Task: estimate the mBJ result for monoclinic NaLi3B2F10 in C2/m (+1% biaxial strain in the (001) plane, other dimensions held).
Answer: theoretical electronic band gap 12.26 eV

Task: estimate the DD-PBE0 result for wurtzite InP in P63mc.
Answer: theoretical electronic band gap 1.24 eV
In experiments on InP (P63mc), the band gap is 1.42 eV (nanostructure, 300 K, photoluminescence).

Q: What does HSE12 give for inverse perovskite Sr3SnO (+0.8% uniaxial strain along [001])?
A: The theoretical electronic band gap is 0.35 eV.

Q: What does HSE06 give for hexagonal Ti2NbAlC2 in P6_3mc?
A: The theoretical electronic band gap is 0.00 eV.

Q: What does HSE06 give for Sr3CaAu2Sb2 in P-4m2?
A: The theoretical electronic band gap is 0.71 eV.

Task: estimate the HSE06 result for tetragonal LaYSn2 in P4/mmm (on the lattice of LaYAl2).
Answer: theoretical electronic band gap 0.00 eV

Q: What does HSE06 give for orthorhombic Mg4SnS3Se2 in Imm2?
A: The theoretical electronic band gap is 1.25 eV.

Task: estimate the PBEsol+D3 result for orthorhombic KAlSeTe in I2_12_12_1.
Answer: theoretical electronic band gap 2.33 eV

Task: estimate the LDA result for tetragonal Cu2HgI4 (copper mercury iodide) in P-42m.
Answer: theoretical electronic band gap 0.38 eV
Measurements on Cu2HgI4 (I-42m) find a band gap of 1.96 eV (film, optical measurement).

Task: estimate the HSE06 result for tetragonal CaMgS2 in P4/mmm (+1.2% biaxial strain in the (001) plane).
Answer: theoretical electronic band gap 3.10 eV

Q: What does HISS give for orthorhombic RuB2 (ruthenium diboride) in Pmmn (+0.75% shear strain between [001] and [100])?
A: The theoretical electronic band gap is 0.00 eV.
As measured, unstrained RuB2 (Pmmn) has a band gap of 0 eV (a metal, no gap).

Q: What does HSE06 give for Cd2InN in P63/mmc?
A: The theoretical electronic band gap is 0.00 eV.

Task: estimate the r²SCAN+D4 result for tetragonal In7PSb6 in I-4m2 (remark: doubtful: the gap is so narrow that the bands may be crossed or inverted).
Answer: theoretical electronic band gap 0.10 eV

Task: estimate the HSE06 result for trigonal Ca2LaO3 in P-3m1.
Answer: theoretical electronic band gap 0.00 eV

Q: What does MS2 give for cubic MgTiAuZn in F-43m (on the lattice of MgZrAuZn)?
A: The theoretical electronic band gap is 0.00 eV.

Q: What does HSE06+D3(BJ) give for rhombohedral HfZrSnS6 in R3?
A: The theoretical electronic band gap is 1.13 eV.